Computed values

## ErNi10Si2 [P4/nmm]
r²SCAN results
mean atomic volume: 12 Å3/atom
expt.: volume = 11.95 Å³/atom (diffraction)

## orthorhombic Pr2NiO4 [Cmce]
r2SCAN+U results
mean atomic volume: 13 Å3/atom
expt.: volume = 13.16 Å³/atom (diffraction)